Simulation summary

CuSbF₄ [Cmmm, No. 65] by DFT-PBEsol → E_form -1.7 eV atom⁻¹
HfZr₂TiN₄ [Fmmm, No. 69] by optB88-vdW → N(E) within ~0.4 eV of E_F 0.367 states/eV per atom
Zn₃SSe₂ [Imm2, No. 44] by DFT-PBEsol → a-axis length 3.921 Å, b lattice parameter 11.77 Å, c lattice constant 5.541 Å, calculated density 5.017 g/cm3, mean nearest-neighbour distance 2.362 Å
Ca₂HfRuO₆ [C2/m, No. 12] by DFT-PBE → calculated density 6.089 g/cm3, mean nearest-neighbour distance 2.080 Å, a-axis length 9.597 Å, b lattice parameter 5.638 Å, c lattice constant 5.607 Å, conventional-cell β 125.0 °
Zn₂PbSn [Pm, No. 6] by optB86b-vdW → N(E) within ~0.2 eV of E_F 0.393 states/eV per atom, average Fermi velocity 11.29 10⁵ m/s
hcp iridium [P6₃/mmc, No. 194] by vdW-DF → average volume per atom 15 A^3/atom; vs lab value: Ir (Fm-3m): volume = 14.15 Å³/atom (diffraction)
Sc₃C₂Cl [P3̄m1, No. 164] by DFT-PBE → CBM effective mass 0.33 m₀
CoNi₃Si₈ [Pmmm, No. 47], +2% biaxial strain in (001), no Poisson relaxation by DFT-PBE → mean nearest-neighbour distance 2.354 Å, shortest Co–X distance (X in the first shell) 2.336 Å, longest Co bond length in the first coordination shell 2.371 Å
willemite-II trisilicon tetranitride by DFT-PBE → E_form -1.0 eV atom⁻¹; vs lab value: Si3N4 (β, P63): formation enthalpy = -827.8 kJ/mol, or -1.226 eV/atom
Ge₃C [P4̄m2, No. 115], under biaxial strain of -1.2% in the (110) plane by DFT-PBEsol → N(E) within ~0.2 eV of E_F 0.065 states/eV per atom, strain-induced change in total energy 3.210 meV/atom, avg. in-plane stress (+ = tension) -2.413 GPa
Hf2ZrTiO8 [P-42m], -1.2% biaxial strain in the (001) plane by DFT-PBEsol → CBM effective mass 2.00 m₀
ε-Cu₃Sn [Pmmn, No. 59] by PET-OMAD-S (machine-learned potential) → average volume per atom 14 A^3/atom; vs lab value: volume = 14.05 Å³/atom (diffraction)
Be₁₅Dy₆Mn₈ [R3m, No. 160] by DFT-PBE → a-axis length 8.196 Å, c lattice constant 20.00 Å
B2 CoAl [Pm-3m], +1% biaxial strain in the (001) plane, other dimensions held by DFT-PBE → N(E) within ~0.2 eV of E_F 0.462 states/eV per atom, average Fermi velocity 3.048 10⁵ m/s, strain-induced change in total energy 2.854 meV/atom, avg. in-plane stress (+ = tension) 3.966 GPa
HfTi₃N₄ [P4/mmm, No. 123] by rSCAN (remark: doubtful: it includes the strain energy of another functional's geometry) → E_form -2.0 eV atom⁻¹
lead zirconate titanate 50/50 [Cm, No. 8] by DFT-r2SCAN → modulus of rigidity (Hill average) 39.98 GPa, isotropic Young's modulus in the Voigt–Reuss–Hill (VRH) scheme 107.7 GPa, ν_VRH 0.346, aggregate compressional wave velocity V_P 4.669 km/s, transverse elastic wave velocity in the polycrystal 2.263 km/s; vs lab value: PbZr0.5Ti0.5O3 (alloy): shear modulus = 30 GPa (ceramic, sample possibly porous)
BaTiO3 [Amm2], +3% biaxial strain in the (001) plane, other dimensions held by DFT (LDA) → calculated E_g 2.1 eV; vs lab value: unstrained BaTiO3 (perovskite, P4mm): band gap = 3.3 eV (approximate)
Ru₄Ir [Cm, No. 8], under uniaxial strain of -1.5% in the [010] direction by MACE-MPA-0 (machine-learned potential) → average volume per atom 14 A^3/atom
face-centered cubic elemental cadmium by DFT-PBEsol → N(E) within ~0.2 eV of E_F 0.357 states/eV per atom
TiTaGe₂Si₂ [F222, No. 22] by DFT (LDA) → calculated E_g 0.0 eV
zinc tin trioxide [R3c, No. 161], under biaxial strain of -3.6% in the (0001) plane by DFT-PBE → hole effective mass (harmonic mean over directions) 1.613 m₀, strain-induced change in total energy 32.79 meV/atom, avg. in-plane stress (+ = tension) -12.47 GPa
TiCrN₂ [P6̄m2, No. 187] by DFT-PBEsol → calculated density 5.275 g/cm3, mean nearest-neighbour distance 1.943 Å, a-axis length 3.366 Å, c lattice constant 4.103 Å, average Cr-site bond length (4 nearest neighbors) 1.970 Å
InScAl2N4 [P-42m] by DFT-PBEsol → lowest q = 0 optical phonon frequency ν_opt (minus sign if imaginary) 167.4 cm⁻¹
In₄PAs₃ [Pmm2, No. 25], under biaxial strain of -1.2% in the (001) plane by DFT-PBEsol → longest As bond length in the first coordination shell 2.632 Å, relative change in the (001) interplanar spacing 1.339 %